Simulation summary

r2SCAN gives the As2 S1 Sc5(001) surface (space group Pnma, no. 62) a vacuum work function of 3.24 eV.

r2SCAN gives the Ge2 Ni1(101) surface (space group Cmce, no. 64) (NM calculation) a γ_surf of 0.81 J m-2.

r2SCAN+rVV10 predicts that SeO2 (space group Pm) has a volume per atom of 15.7 A^3/atom. As measured, SeO2 (P42/mbc) has a volume of 14.58 Å³/atom (139 K, diffraction).

r2SCAN predicts that Ag3 Al5 S9 (space group P1, no. 1) has a bulk modulus of 51 GPa.

r2SCAN predicts that the Ge6 Ir1 Y2(001) surface (space group Cmce, no. 64) has a γ_surf of 1.20 J m-2.

r2SCAN predicts that orthorhombic Cs₂MoO₄ has a shear modulus G of 8 GPa and a tensile modulus of 21 GPa.

r2SCAN predicts that the (10-11) surface of Al17P18H3 (space group R3m) has a γ_surf of 1.09 J m-2.

r2SCAN+D3 gives F24 Mo3 Se1 (space group Fm3̄m, no. 225) a volume per atom of 17.9 A^3/atom.

r2SCAN+rVV10 gives the BeHPO₄·H₂O(012) surface (space group P1, no. 1) a γ_surf of 0.55 J m-2.

r2SCAN predicts that PtTiO4 (space group Cmmm) has an enthalpy of formation of -1.96 eV per atom.

r2SCAN gives the N5 Tb4 Zr2(011̄3) surface (space group P3̄m1, no. 164) a vacuum work function of 2.63 eV.

r2SCAN+rVV10 gives the Bi26 In1 Mg32(0001) surface (space group P3̄1m, no. 162) a vacuum work function of 4.27 eV.